MgCr2O4 (I41/amd), neutral V_{Mg} defect, 28-atom simulation cell | PBE | avg. 1NN radial relaxation around the defect (+ outward, − inward) 0.100 Å | greatest distance moved by any host atom 0.101 Å
WC-type NbN, (11-20) surface plane, 5.9 Å thick film | PBEsol | surface energy σ 3.17 J/m^2
1T-PtTe2, Sb_{Te} defect, dopant: Sb, 8.33% | PBE+D3(BJ) | unit-cell parameter a 4.046 Å | unit-cell parameter c 5.087 Å | avg. dopant–NN distance (3 neighbors) 2.697 Å | ΔV/V (per-atom volumes) -0.499 %
Pt2Si3 (P63/mmc), neutral H_{i} defect, 30-site supercell, μ_Pt at the Pt-rich limit | PET-MAD-S 1.6 (machine-learned potential) | E_form 1.10 eV
InGa2As3 (Imm2) | r2SCAN+D3(BJ)-ATM | calculated energy band gap 0.59 eV
SnGe2SeTe2 (P3m1), neutral V_{Sn} defect, 24-atom supercell, referenced to the pure elements | AM05 | E_form 0.81 eV
In3Al2As5 (R3m), (11-20) surface plane, 4.2 Å thick film | PBEsol | surface energy σ 0.51 J/m^2
Si3C (P-4m2), P_{C} defect, 1 of 8 replaced | GFN1-xTB (tight binding) | electronic density of states near the Fermi level (within about 0.4 eV) 0.090 states/eV per atom
Li4NH (I41/a), (001) surface plane, 9.8 Å thick film | HSE06@PBE | ionization potential (IP) 3.22 eV
Ni2BiAsP2 (P21) | r2SCAN (remark: doubtful: it includes the strain energy of another functional's geometry) | alloy formation enthalpy from the Pca21 parent compounds NiAsP and NiBiP 44.66 meV atom⁻¹
Cu, slab cut parallel to the (001) plane, approximately 14 Å thick | PBEsol | unit-cell parameter a 2.516 Å | mean distance to the closest neighbouring atom 2.502 Å | thickness excluding van der Waals radii 12.46 Å
KRb3Se2Br6Cl6 (R3m) | SevenNet-l3i5 (machine-learned potential) (remark: doubtful: it includes the strain energy of another functional's geometry) | alloy formation enthalpy from the R-3m parent compounds K2SeBr3Cl3 and Rb2SeBr3Cl3 0.508 meV atom⁻¹
Co3B (Pnma) | PBEsol | unit-cell parameter a 5.085 Å | unit-cell edge length b 6.533 Å | unit-cell parameter c 4.342 Å | density ρ 8.638 g/cm³ | mean distance to the closest neighbouring atom 2.013 Å | shortest interatomic contact 2.000 Å; vs expt.: a = 5.221, b = 6.631, c = 4.408 Å (diffraction, on the paper's own axes), density 8.13 g/cm³ (orthorhombic)
WSSe (P-3m1), sheet, 2 layers | PBE+D3(BJ) | mean distance to the closest neighbouring atom 2.455 Å | thickness excluding van der Waals radii 9.582 Å | average spacing between neighboring layers 6.376 Å
alpha-AgF2 (Pbca) | r2SCAN+D3(BJ) | electronic density of states near the Fermi level (within about 0.4 eV) 0.502 states/eV per atom
B2 AuZn (Pm-3m), (110) surface, 9.0 Å film | r2SCAN (remark: doubtful: it includes the strain energy of another functional's geometry) | surface energy σ 0.90 J/m^2
Si (Cmcm), neutral H_{i} defect, 32-atom supercell at +1% equibiaxial strain parallel to (11-20), pure elements as reservoirs | PET-OMat-S (machine-learned potential) | E_form 1.29 eV
In5PAs4 (R3m) | r2SCAN | unit-cell parameter a 4.291 Å | unit-cell parameter c 52.54 Å
CdPtF6 (R-3), In_{Pt} defect, 1 of 4 replaced | r2SCAN | total spin moment per cell 1 Bohr magnetons | maximum site-projected spin moment 0.173 Bohr magnetons
Ga3NAs2 (Imm2) | r2SCAN | electronic density of states near the Fermi level (within about 0.2 eV) 0.019 states/eV per atom
cuprite Cu2O, (111) surface plane, 7.4 Å thick film | vdW-DF2 | electron affinity χ 4.73 eV; vs expt.: Cu2O (cuprite, Pn-3m): electron affinity 3.1 eV (300 K, approximate value)
K4ZnP2 (R-3m), (11-20) surface, 5.7 Å film | LAK | electron affinity χ 1.52 eV
1T-SnSe2 (P-3m1), sheet, 3 layers | r2SCAN | calculated E_g^dir 1.213 eV; vs expt.: bulk SnSe2 (CdI2 type, P-3m1): smallest direct gap 1.62 eV (single crystal, 300 K, forbidden direct transitions, optical absorption edge)
Hg4Te3Se (P-43m), S_{Se} defect, 1 of 4 replaced | HSE06 | calculated widest DOS gap near the Fermi level E_F 0.210 eV | calculated gap between the highest occupied and lowest unoccupied levels 0.210 eV
WMo (P21/m), (001) surface plane, 15.4 Å thick film | r2SCAN | electronic density of states near the Fermi level (within about 0.2 eV) 0.600 states/eV per atom
GaAlO3 (R-3), (0001) surface, 4.4 Å film | PBEsol | ionization potential (IP) 5.94 eV
Ge5Si3 (Cm), P substituting for Ge (site 3 of 5), 1 in 20 | PBE | unit-cell parameter a 14.79 Å | unit-cell edge length b 3.970 Å | unit-cell parameter c 6.919 Å | avg. dopant–NN distance (4 neighbors) 2.419 Å | ΔV/V (per-atom volumes) -0.353 %
In2GaAlSb4 (Cm) | PBEsol | unit-cell parameter a 14.85 Å | unit-cell edge length b 4.473 Å | unit-cell parameter c 7.732 Å | density ρ 5.343 g/cm³ | mean distance to the closest neighbouring atom 2.694 Å | β angle of the conventional unit cell 100.1 degrees
Au3CuSn4 (C2/m), (100) surface plane, 16.1 Å thick film | PBE+D3 | electron work function 4.60 eV
MoB4 (Immm), (110) surface, 12.6 Å film | revPBE (remark: doubtful: it includes the strain energy of another functional's geometry) | surface energy σ 1.83 J/m^2
Nb4C4N (Cm) | PET-OMAD-S (machine-learned potential) | K_0 239 GPa
Fe2Ni2Tl2Te3S (C2) | PBEsol (remark: not the ground state) | atomic volume 21.3 A^3/atom